We ran AM05 on low cristobalite (SiO2) (remark: doubtful: it includes the strain energy of another functional's geometry) and found that its ΔEf is -2.63 eV per atom. In the lab, it shows a formation enthalpy of -909.5 kJ/mol (α-cristobalite, 298 K).

When cubic SrVO3 (Pm-3m) (+2.4% biaxial strain in the (110) plane) is calculated with PBEsol, the volume per atom is 11.5 Å^3/atom. In experiments on unstrained SrVO3 (Pm-3m), the volume is 11.35 Å³/atom (diffraction).

When cubic perovskite CsSnBr3 is calculated with GW (G0W0@LDA), the calculated energy gap is 1.05 eV.

We ran PBE on NaLiTa2O6 (Cmmm) and found that its volume per atom is 11.9 Å^3/atom.

When Sr2Ti2O3Se3 (Cmmm) is calculated with PBE, the lattice constant a is 7.593 Å, the length of lattice vector b is 9.461 Å, the c lattice constant is 5.215 Å, the theoretical density is 4.928 g/cc, the average nearest-neighbor distance ⟨dNN⟩ is 2.369 Å and the shortest O nearest-neighbour distance is 1.942 Å.

When Al2NP (R3m) is calculated with PET-OMAD-S (machine-learned potential), the G_VRH is 57.79 GPa, the modulus of elasticity (Hill average) is 148.4 GPa, the elastic constant C11 is 186.6 GPa, the elastic constant C12 is 68.30 GPa, the elastic constant C13 is 65.77 GPa and the elastic constant C33 is 270.1 GPa.

When In2GeO2 (C2/c) is calculated with PBEsol, the volume per atom is 18.9 Å^3/atom.

When CaC2 (P-1) (initial space group P-1, form 2) is calculated with WC (remark: doubtful: it includes the strain energy of another functional's geometry), the E − E(I4/mmm) is 9.21 meV/atom.